Computed values

Formula	Symmetry	Case	Method	Volume [Å³/atom]	experiment
Fe2Ni3	P-3m1	-1.5% biaxial strain in the (0001) plane	PET-OMat-S (machine-learned potential)	10.7	-
tetragonal KInS₂	#122	-	PBEsol	28.3	KInS2 (C2/c): volume = 27.91 Å³/atom (diffraction)
rhombohedral ordered Zr₀.₅Ti₀.₅N	#166	-	LDA	10.3	-
alpha-quartz SiO₂	#154	-	r2SCAN	12.7	volume = 12.54 Å³/atom (diffraction)
CaCu5-type LaCo₅	-	-	rSCAN	14.6	volume = 14.96 Å³/atom (diffraction)
cubic AuMnSi	#216	-	r2SCAN	17.9	-
B2 NiSi	-	-	PET-OMat-S (machine-learned potential)	11.2	NiSi (Pnma): volume = 12.09 Å³/atom (diffraction)
WC-type NbN	-	-	PET-MAD-S 1.6 (machine-learned potential)	11.0	volume = 10.44 Å³/atom (diffraction)